Calculated properties

Crystal, Space group, Case, Functional, Remark, Result, experimental value
epsilon-iron(III) oxyhydroxide, -, -, r2SCAN+U+rVV10, -, crystal density 4.48 g/cm³, "FeO(OH) (goethite, Pnma): density = 4.3 g/cm³ (specific gravity)"
LiSc4AlO8, P63mc, no spin, r2SCAN+U, -, crystal density 3.63 g/cm³, -
CoFeLi4S4, #156, -, r2SCAN, the magnetic order is undecided, largest local moment 3.21 μ_B; magnetisation μ_0M 0.00 T, -
F6ScV, #225, -, r2SCAN+U, -, net magnetization 0.0 μB/atom, -
MnPdPt2, #123, -, r2SCAN, -, shear modulus 81 GPa; Young's modulus (Y) 213 GPa, -
GaNbO5Sb, #55, -, r2SCAN+rVV10, -, crystal density 6.12 g/cm³; energy relative to competing phases 200 meV atom⁻¹; cohesion energy 5.43 eV per atom, -
Ru2VO6, Pc, -, r2SCAN+U, -, crystal density 6.30 g/cm³; energy relative to competing phases 4 meV atom⁻¹; D(E_F) 0.28 per eV per atom, -
Al2GaO6Sc, #33, -, r2SCAN, -, shear modulus 72 GPa; Young's modulus (Y) 190 GPa, -
(100) In2NbV5 surface, #115, -, r2SCAN, -, γ_surf 1.9 J m-2, -
Al2Co4FeZr, #123, -, r2SCAN, -, cell volume per atom 13 Å^3/atom, -
GaTiN2, P3m1, -, r2SCAN, -, net magnetization 0.0 μB/atom, -
AgLa3O5, #214, -, r2SCAN, -, formation energy from the elements -3.0 eV per atom, -
Bi3Ni3Ti2, #8, -, r2SCAN+rVV10, -, crystal density 9.51 g/cm³; energy relative to competing phases 65 meV atom⁻¹; cohesion energy 4.27 eV per atom; D(E_F) 0.54 per eV per atom, -
AsBa2, #166, -, r2SCAN, -, crystal density 3.73 g/cm³; cohesion energy 3.42 eV per atom; D(E_F) 0.284 per eV per atom, -
LiMg3NaS4, #156, -, HSE06, -, calculated bandgap energy 3.9 eV, -
Ti3RePt, I4mm, -, PBEsol, -, shear modulus 89 GPa; Young's modulus (Y) 231 GPa, -
cubic LaCoO3, Pm-3m, -, r2SCAN, -, formation energy from the elements -2.5 eV per atom, "LaCoO3 (R-3c): formation enthalpy = -1232 kJ/mol (powder, 298.15 K, acid solution calorimetry)"
Be8C3MgN2, #119, -, r2SCAN, -, formation energy from the elements -0.6 eV per atom, -
Fe2H3KMn3O11, #176, -, r2SCAN+U, -, shear modulus 64.3 GPa; Young's modulus (Y) 165 GPa, -
(201) Ni3Sn4 surface, #12, spin polarization neglected, r2SCAN, -, γ_surf 1.1 J m-2, -
S7TiV2, #11, -, r2SCAN+rVV10, -, crystal density 3.38 g/cm³; energy relative to competing phases 25 meV atom⁻¹; cohesion energy 4.71 eV per atom; D(E_F) 0.19 per eV per atom, -
half-Heusler PdSbY, #216, -, r2SCAN, -, crystal density 7.41 g/cm³; energy relative to competing phases -141 meV atom⁻¹; cohesion energy 4.83 eV per atom, -
Li4Co3CrO8, R-3m, -, r2SCAN+U, -, largest local moment 2.37 μ_B; magnetisation μ_0M 0.00 T; ferromagnetic stabilization energy relative to the lowest competing magnetic order -93 meV per magnetic atom, -
KUVO6, P21/c, -, HSE06, -, calculated minimum direct energy gap 3.84 eV, -
CaCu2O3, #65, -, r2SCAN+U+rVV10, -, calculated minimum direct energy gap 2.03 eV, -
Li2C2O4·8H2O, #2, -, r2SCAN, -, net magnetization 0.0 μB/atom, -
Al2Co, #15, spin polarization neglected, r2SCAN, -, cell volume per atom 14 Å^3/atom, -
Co3O7Pt2, #143, -, r2SCAN, -, cell volume per atom 10 Å^3/atom, -
AuPdV, #44, "double counting: fixed, bands: r2scan, kelvin: 600", r2SCAN+DMFT at 600 K with a fixed double counting, -, relative DMFT spectral weight of the magnetic ions at the poorer gap edge (taken as 0 for no gap or a gap set by a wide band) 0.00 %, -
CaPtOF2, Pmmm, -, r2SCAN, the magnetic order is undecided, largest local moment 0.11 μ_B; magnetisation μ_0M 0.01 T; unsigned degree of spin polarisation at E_F 30 %; ferromagnetic stabilization energy relative to the lowest competing magnetic order 4 meV per magnetic atom, -
scandium tellurate (Sc2TeO6), #136, spin polarization neglected, r2SCAN+rVV10, -, cell volume per atom 12 Å^3/atom, -
cobalt monosilicide (CoSi), #14, spin polarization neglected, r2SCAN, -, crystal density 6.86 g/cm³; cohesion energy 5.15 eV per atom; D(E_F) 0.205 per eV per atom, "CoSi (B20, P213): density = 6.5 g/cm³"